DFT results

| crystal | symmetry | theory | spin moment per Ru atom [μB] | measured |
|---|---|---|---|---|
| Ba4Ru3O10 | Cmce | r²SCAN+D4 | 1.07 | ordered moment 1 μB (for Ru, neutron powder diffraction) |